Computed values

formula  symmetry  system  functional  result  observed
Pb₃GeSe₄  Pm3̄m, #221  using the Ba₃GeSe₄ cell parameters  PBEsol  Poisson's ratio (Hill average) 0.137; longitudinal speed of sound in a polycrystal 2.729 km/s; transverse speed of sound in a polycrystal 1.771 km/s; elastic Debye temperature 181.1 K  -
3C-GaP  -  -  PBEsol  Poisson's ratio (Hill average) 0.240; Vickers hardness (empirical estimate) 8.035 GPa; longitudinal speed of sound in a polycrystal 6.113 km/s; transverse speed of sound in a polycrystal 3.576 km/s; elastic Debye temperature 434.3 K  Poisson's ratio 0.31 (single crystal), Knoop hardness 9.45 GPa (25 g load, varies by ±1550 MPa with indenter orientation), longitudinal speed of sound 6.33 km/s, transverse speed of sound 3.75 km/s, Debye temperature 445 K (cubic, 300 K)
ZrVF₆  Fm3̄m, #225  -  LDA  Poisson's ratio (Hill average) 0.339  -
AuCu3-type ScIn₃  -  -  LDA  Poisson's ratio (Hill average) 0.315; longitudinal speed of sound in a polycrystal 3.917 km/s; transverse speed of sound in a polycrystal 2.037 km/s; elastic Debye temperature 244.8 K  -
vacancy-ordered double perovskite Cs₂SnBr₆  Fm3̄m, #225  -  PBEsol  Poisson's ratio (Hill average) 0.266; longitudinal speed of sound in a polycrystal 2.058 km/s; transverse speed of sound in a polycrystal 1.162 km/s; elastic Debye temperature 117.6 K  -
WO3  Pm-3m  -  AM05  Poisson's ratio (Hill average) 0.274; longitudinal speed of sound in a polycrystal 7.760 km/s; transverse speed of sound in a polycrystal 4.332 km/s; elastic Debye temperature 598.8 K  WO3 (phase not stated): Debye temperature 380 K (1 to 55 K, calorimetric, heat capacity)
cubic perovskite BaZrO₃  -  -  PBEsol  Poisson's ratio (Hill average) 0.250; longitudinal speed of sound in a polycrystal 6.849 km/s; transverse speed of sound in a polycrystal 3.957 km/s; elastic Debye temperature 534.7 K  Poisson's ratio 0.31, Debye temperature 544 K (from elastic constants, ultrasonic pulse echo)
SrPbTi₂O₆  Fm3̄m, #225  using the BaSrTi₂O₆ cell parameters  PBEsol  Poisson's ratio (Hill average) 0.254; longitudinal speed of sound in a polycrystal 6.779 km/s; transverse speed of sound in a polycrystal 3.894 km/s; elastic Debye temperature 558.5 K  -
LaScHf₂O₇  Immm, #71  ordered C2 structure with 67% unlike-atom pairs  SevenNet-0 (machine-learned potential)  Poisson's ratio (Hill average) 0.322; longitudinal speed of sound in a polycrystal 5.598 km/s; transverse speed of sound in a polycrystal 2.868 km/s; elastic Debye temperature 407.6 K  -
vacancy-ordered double perovskite Cs₂SnI₆  -  -  revPBE  Poisson's ratio (Hill average) 0.284; longitudinal speed of sound in a polycrystal 1.298 km/s; transverse speed of sound in a polycrystal 0.713 km/s; elastic Debye temperature 61.87 K  -
cubic PbHfO₃  -  -  PBEsol  Poisson's ratio (Hill average) 0.280; longitudinal speed of sound in a polycrystal 5.554 km/s; transverse speed of sound in a polycrystal 3.071 km/s; elastic Debye temperature 423.8 K  -
BaWO₃  Pm3̄m, #221  -  r2SCAN  Poisson's ratio (Hill average) 0.291; longitudinal speed of sound in a polycrystal 6.059 km/s; transverse speed of sound in a polycrystal 3.291 km/s; elastic Debye temperature 461.5 K  -